tungstenite (tungsten disulfide) in P63/mmc, #194, sheet, 1-layer slab
functional: r²SCAN+rVV10
remark: doubtful: it includes the strain energy of another functional's geometry
formation energy: -0.90 eV per atom

YScInN3 in P3m1
functional: DFT (PBE)
computed smallest direct gap: 2.043 eV

hexagonal boron nitride in P-6m2, #187, sheet, 1-layer slab
functional: vdW-DF-cx
electron affinity: 1.71 eV
experiment: BN (cubic, F-43m): electron affinity -0.3 eV

CoSi2 in I4/mmm, neutral Si vacancy, under -1.2% of biaxial strain in the (001) plane, 24-atom cell
functional: DFT (PBE)
density of states within about 0.4 eV of the Fermi level: 0.446 states/eV per atom

Hf3Si3P8 in C2, neutral P-on-Si antisite (4-fold site), 28-atom cell
functional: DFT (PBEsol)
computed gap between filled and empty levels: 0.000 eV

monoclinic Bi3Sb3Se4Te5 in Cm, #8, sheet, 1-layer slab
functional: r²SCAN+D3(BJ)-ATM
remark: doubtful
ionization energy: 5.29 eV

wurtzite ZnTe in P63mc, under +0.8% of biaxial strain in the (0001) plane
functional: DFT (LDA)
computed widest gap near the Fermi level: 0.971 eV
computed gap between filled and empty levels: 0.971 eV
experiment: ZnTe (P63mc): band gap 2.3 eV (nanostructure, micro-photoluminescence of single nanowires at room temperature)

orthorhombic MoW2Si6 in Fmmm, #69, neutral Si-site vacancy (V_Si) (next to 3 Mo, 5 Si and 2 W), 27 atoms per supercell
functional: DFT (PBEsol)
density of states within about 0.4 eV of the Fermi level: 0.353 states/eV per atom